Simulation summary

rhombohedral perovskite lanthanum aluminum oxide
functional: QSGW
E_g^dir (QSGW): 7.25 eV
lab value: band gap 5.6 eV (single crystal, optical measurement)

NaAgAl2(CO3)2(OH)4 (C2/m)
functional: QSGW
E_g^dir (QSGW): 8.24 eV